| formula | space group | case | experiment | theory | remark | result |
|---|---|---|---|---|---|---|
| Na3Au | Fm-3m | - | - | r2SCAN meta-GGA | without LO-TO splitting | highest phonon wavenumber at q = 0 (without LO–TO splitting) 171 cm^-1 |
| Ag3Bi2PS6 | P-3m1 | - | - | DFT (PBE) | - | E_f -0.09 eV per atom |
| TlNiZrF7 | Cmcm | - | - | PBE+U | - | a-axis length 6.569 angstrom; length of lattice vector b 11.37 angstrom; c-axis lattice parameter 8.106 angstrom |
| VAgIn2P7 | P2_1/m | - | - | DFT (PBE) | - | largest single-site spin moment (m_max) 2.270 Bohr magnetons |
| TaNb2C3 | P-6m2 | on the lattice of TaNb2N3 | - | DFT (PBEsol) | - | average nearest-neighbor distance ⟨dNN⟩ 2.216 angstrom; C-site bond length averaged over the 6 nearest neighbours 2.216 angstrom |
| Zn5SSe3Te | Imm2 | -0.8% biaxial strain in the (001) plane | - | PET-OMAD-S (machine-learned potential) | - | atomic volume 22.6 Å^3/atom |
| Pt2PdNiSi4 | Pm | -1% biaxial strain in the (010) plane | - | PET-OMat-S (machine-learned potential) | - | atomic volume 14.4 Å^3/atom |
| FeCoNi2Si8 | P4mm | - | - | PET-OMat-S (machine-learned potential) | - | C44 60.81 GPa; Hill-averaged Poisson ratio 0.345; longitudinal sound speed in the polycrystalline material 6.598 km/s; transverse sound velocity vt of the polycrystalline aggregate 3.212 km/s; Debye temperature from elastic constants 456.7 K |
| LaAgZnAs2 | P3m1 | - | - | MACE-MPA-0 (machine-learned potential) | - | lowest optical-branch frequency at the BZ center (negative for an imaginary mode) 62.02 cm^-1 |
| hcp La | P63/mmc | - | - | r2SCAN meta-GGA | - | DOS near EF (about ±0.2 eV) 1.888 states/eV per atom; mean Fermi speed 3.557 10⁵ m/s |
| zinc-blende AgCl | - | +1% uniaxial strain along [110] | unstrained AgCl (phase not stated): smallest direct gap = 5.46 eV (4.2 K, exciton peak plus binding energy, optical absorption) | GW (G0W0@PBE) | - | theoretical direct band gap 2.802 eV |
| CuAl3 | P4/mmm | - | - | EAM (force field) | - | Debye temperature from elastic constants 522.4 K |
| Ga4Al3As6Sb | I-4m2 | - | - | r2SCAN meta-GGA | - | theoretical Eg 1.16 eV |
| Mo3Co | P4/mmm | - | - | r2SCAN meta-GGA | - | DOS near EF (about ±0.2 eV) 0.730 states/eV per atom; mean Fermi speed 4.623 10⁵ m/s; spin polarization P close to the Fermi level 18.40 %; largest single-site spin moment (m_max) 1.797 Bohr magnetons |
| SrAl2HfO6 | P4/mmm | at 10 GPa | - | DFT (PBEsol) | - | volumetric strain -4.298 % |
| AgSe | Pnma | - | - | DFT (PBE) | - | hole eff. mass (directional harmonic avg.) 1.427 m_0 |
| Ta5VN6 | Cm | - | - | PET-OMAD-S (machine-learned potential) | - | E_f -1.28 eV per atom |
| CoPbH3 | Cmcm | - | - | r2SCAN meta-GGA | - | DOS near EF (about ±0.2 eV) 0.463 states/eV per atom |
| Cu2GaN2I | I-4m2 | - | - | DFT (PBEsol) | - | DOS near EF (about ±0.2 eV) 0.385 states/eV per atom |
| GaSc2N3 | P-3m1 | - | - | HSE06 hybrid DFT | - | theoretical Eg 1.92 eV |
| CdSn2O3 | C2/m | -1.2% uniaxial strain along [010] | - | r2SCAN+D3(BJ)-ATM | - | hole eff. mass (directional harmonic avg.) 1.663 m_0; ΔE vs. the undeformed cell 1.244 meV atom⁻¹; stress along the uniaxial loading direction (positive for tension) -1.910 GPa |
| ZrTiN2 | P4/mmm | at 3 GPa | - | DFT (PBE) | - | lowest optical-branch frequency at the BZ center (negative for an imaginary mode) 219.7 cm^-1 |
| In2GaSe2S2 | P3m1 | - | - | r2SCAN+D3(BJ) | - | DOS near EF (about ±0.2 eV) 0.430 states/eV per atom |
| fluorite PrO2 | - | - | volume = 13.08 Å³/atom (diffraction) | r2SCAN meta-GGA | - | atomic volume 13.2 Å^3/atom |